Within revTPSS, RhAs₃ [Im3̄] is found to have a volume of 19 Å³/atom. Measurements on it find a volume of 18.86 Å³/atom (diffraction).

Within revPBE, TlAgSe₂ [P3̄1m] is found to have a volume of 31 Å³/atom. Experiment gives TlAgSe2 (P-31m) a volume of 28.01 Å³/atom (diffraction).

Within GGA-PBEsol, Ca₄GdO(BO₃)₃ [Cm] is found to have a volume of 12 Å³/atom. In the lab, it shows a volume of 12.49 Å³/atom (diffraction).

Heusler Rh₂MnSn was studied in GGA-PBE, where its volume equals 16 Å³/atom. Experiment gives it a volume of 15.20 Å³/atom (diffraction).

SbAs [R3m] was studied in BLYP (remark: it relaxed far from the starting structure), where its volume equals 73 Å³/atom. When SbAs (R-3m) is measured, the volume is 25.35 Å³/atom (diffraction).

Heusler Co₂TiGa was studied in r2SCAN0, where its volume equals 13 Å³/atom. Experimentally, it has a volume of 12.47 Å³/atom (diffraction).

malayaite (CaSnSiO₅) was studied in BEEF-vdW, where its volume equals 13 Å³/atom. Measurements on CaSnSiO5 (C2/c) find a volume of 12.16 Å³/atom (diffraction).

Within revPBE, Cs₂SnI₆ [Fm3̄m] is found to have a volume of 56 Å³/atom. Measurements on it find a volume of 43.67 Å³/atom (293 K, diffraction).